DFT results

r²SCAN predicts that Sc3ZrO (space group Pm-3m) has a Poisson's ratio ν_H in the Hill approximation of 0.335, a polycrystalline longitudinal elastic wave velocity v_l of 5.647 km/s, a transverse acoustic velocity v_T in polycrystalline form of 2.814 km/s and a Debye temperature from elastic wave velocities of 354.9 K.
GGA-PBEsol predicts that Pt2CuZn (space group Pmmm) has a Poisson's ratio ν_H in the Hill approximation of 0.355, a polycrystalline longitudinal elastic wave velocity v_l of 4.389 km/s, a transverse acoustic velocity v_T in polycrystalline form of 2.080 km/s and a Debye temperature from elastic wave velocities of 291.9 K.
GGA-PBEsol gives Co3NiCu2In2 (space group No. 69) a Poisson's ratio ν_H in the Hill approximation of 0.331, a polycrystalline longitudinal elastic wave velocity v_l of 5.054 km/s, a transverse acoustic velocity v_T in polycrystalline form of 2.538 km/s and a Debye temperature from elastic wave velocities of 362.1 K.
optB88-vdW predicts that Ni3PtN (space group Pm-3m) has a Poisson's ratio ν_H in the Hill approximation of 0.377, a polycrystalline longitudinal elastic wave velocity v_l of 5.158 km/s, a transverse acoustic velocity v_T in polycrystalline form of 2.295 km/s and a Debye temperature from elastic wave velocities of 346.8 K.
Experiment gives RuAl (Pm-3m) a Poisson's ratio of 0.28 (polycrystal, experimental column of Table 8). r²SCAN gives B2 RuAl a Poisson's ratio ν_H in the Hill approximation of 0.277, a polycrystalline longitudinal elastic wave velocity v_l of 6.876 km/s, a transverse acoustic velocity v_T in polycrystalline form of 3.819 km/s and a Debye temperature from elastic wave velocities of 534.9 K.
GGA-PBEsol predicts that V6RhNi (space group No. 200) has a Poisson's ratio ν_H in the Hill approximation of 0.297, a polycrystalline longitudinal elastic wave velocity v_l of 6.951 km/s, a transverse acoustic velocity v_T in polycrystalline form of 3.736 km/s and a Debye temperature from elastic wave velocities of 532.3 K.
LDA predicts that rock-salt SrSe (space group No. 225) has a Poisson's ratio ν_H in the Hill approximation of 0.240, a polycrystalline longitudinal elastic wave velocity v_l of 4.382 km/s, a transverse acoustic velocity v_T in polycrystalline form of 2.562 km/s and a Debye temperature from elastic wave velocities of 275.7 K.
r²SCAN predicts that MnCuFe2Pt2Ni6 (space group No. 107) has a Poisson's ratio ν_H in the Hill approximation of 0.371, a polycrystalline longitudinal elastic wave velocity v_l of 4.768 km/s, a transverse acoustic velocity v_T in polycrystalline form of 2.158 km/s and a Debye temperature from elastic wave velocities of 316.0 K.
GGA-PBEsol predicts that LiScAuIn (space group No. 216) has a Poisson's ratio ν_H in the Hill approximation of 0.260, a polycrystalline longitudinal elastic wave velocity v_l of 4.372 km/s, a transverse acoustic velocity v_T in polycrystalline form of 2.491 km/s and a Debye temperature from elastic wave velocities of 317.0 K.
r²SCAN predicts that cubic CsCdCl3 (space group No. 221) has a Poisson's ratio ν_H in the Hill approximation of 0.293, a polycrystalline longitudinal elastic wave velocity v_l of 3.847 km/s, a transverse acoustic velocity v_T in polycrystalline form of 2.082 km/s and a Debye temperature from elastic wave velocities of 224.9 K.
PBEsol+SOC predicts that CsZn4P2As (space group No. 123) has a Poisson's ratio ν_H in the Hill approximation of 0.250, a polycrystalline longitudinal elastic wave velocity v_l of 3.769 km/s, a transverse acoustic velocity v_T in polycrystalline form of 2.177 km/s and a Debye temperature from elastic wave velocities of 259.5 K.
GGA-PBEsol predicts that BaSrZnMoO6 (space group No. 216) has a Poisson's ratio ν_H in the Hill approximation of 0.304, a polycrystalline longitudinal elastic wave velocity v_l of 6.094 km/s, a transverse acoustic velocity v_T in polycrystalline form of 3.233 km/s and a Debye temperature from elastic wave velocities of 460.3 K.
HSE gives Pt6CuSb (space group No. 225) a Poisson's ratio ν_H in the Hill approximation of 0.386, a polycrystalline longitudinal elastic wave velocity v_l of 4.092 km/s, a transverse acoustic velocity v_T in polycrystalline form of 1.766 km/s and a Debye temperature from elastic wave velocities of 238.9 K.
GGA-PBEsol gives Hf3ZrO (space group No. 221) a Poisson's ratio ν_H in the Hill approximation of 0.270, a polycrystalline longitudinal elastic wave velocity v_l of 4.573 km/s, a transverse acoustic velocity v_T in polycrystalline form of 2.566 km/s and a Debye temperature from elastic wave velocities of 325.8 K.
GGA-PBEsol predicts that pyrite-type NiS2 (space group No. 205) has a Poisson's ratio ν_H in the Hill approximation of 0.324, a polycrystalline longitudinal elastic wave velocity v_l of 6.288 km/s, a transverse acoustic velocity v_T in polycrystalline form of 3.211 km/s and a Debye temperature from elastic wave velocities of 444.2 K.
LDA predicts that MgY3N (space group Pm-3m) has a Poisson's ratio ν_H in the Hill approximation of 0.234, a polycrystalline longitudinal elastic wave velocity v_l of 5.738 km/s, a transverse acoustic velocity v_T in polycrystalline form of 3.379 km/s and a Debye temperature from elastic wave velocities of 400.0 K.